Simulation summary

crystal; symmetry; case; method; remark; result; measured
HfMnIrRh; #216; -; PET-OMat-S (machine-learned potential); -; compression modulus 179 GPa; -
ordered Ge0.75Sn0.25; #160; -; DFT-PBEsol; -; θD^el 287.1 K; -
La2NiZn; #38; +3% biaxial strain in the (001) plane; HISS; -; cell volume per atom 27 Å3/atom; -
Cu6InSn; #225; on the lattice of Ag6InSn; DFT-r2SCAN; -; calculated energy band gap 0.0 eV; -
Ba2CoAuN; #123; at 1.5 GPa; DFT (LDA); -; cell volume per atom 21 Å3/atom; -
strontium nitride chloride; #194; -; PET-OMat-S (machine-learned potential); -; cell volume per atom 24 Å3/atom; Sr2NCl (R-3m): volume = 22.81 Å³/atom (diffraction)
ordered PbS0.5Se0.5; #166; -; DFT-PBEsol; -; "lowest q = 0 optical phonon frequency ν_opt (minus sign if imaginary) 54.45 cm⁻¹; directionally averaged lattice thermal conductivity κL at 300 K 1.762 W/mK; lattice thermal conductivity κ⊥ (normal to c) at 300 K 1.693 W/mK"; -
Cd2Br3Cl3; C2; -; DFT-PBEsol; without LO-TO splitting; highest-frequency Γ mode without LO–TO splitting 268 cm⁻¹; -
Ba2WO5; #62; +3% uniaxial strain along [001], other dimensions held; DFT-r2SCAN; -; "mean nearest-neighbour (NN) spacing 2.101 Å; minimum first-shell distance around O 1.837 Å; longest center-to-vertex distance in the O coordination polyhedron 2.087 Å"; -
barium hexafluorogermanate; #225; -; PET-MAD-S 1.6 (machine-learned potential); -; ΔHf -3.3 eV per atom; -
Zn3CdSn8; Pm-3m; -; DFT (LDA); -; ΔHf 0.1 eV per atom; -
Ag2Te2Se; C2/m; -; DFT-HSE06; -; lowest q = 0 optical phonon frequency ν_opt (minus sign if imaginary) 36.81 cm⁻¹; -
Ta5C2Ge2Sn; #160; -; DFT-PBEsol; without LO-TO splitting; highest-frequency Γ mode without LO–TO splitting 719 cm⁻¹; -
Tl2HSI; #99; -; DFT-PBEsol; -; ΔHf -0.4 eV per atom; -
CsRbIn2Br6; #8; -; DFT-HSE06; -; calculated direct gap Eg,dir 3.638 eV; -
Mg2Si2As3P; C2; -; SCAN+rVV10; doubtful: it includes the strain energy of another functional's geometry; ΔHf -0.4 eV per atom; -